{"compound": "InCa2", "space_group": "Pnma", "method": "GGA-PBE", "volume [Å³ per atom]": 32.4, "observed": "volume 32.53 Å³/atom (diffraction)"}
{"compound": "FeAlO2(OH)2", "space_group": "Fdd2", "method": "r²SCAN", "largest altermagnetic splitting [eV]": 0.40, "mean altermagnetic splitting [eV]": 0.099, "lead of the best altermagnetic order over the best other [meV per magnetic atom]": 79.8}
{"compound": "NiCo2Fe", "space_group": "Pm-3m", "method": "r²SCAN", "formation energy [eV per atom]": -0.03}
{"compound": "SnNi5La", "space_group": "P6_3/mmc", "method": "r²SCAN", "formation energy [eV per atom]": -0.28}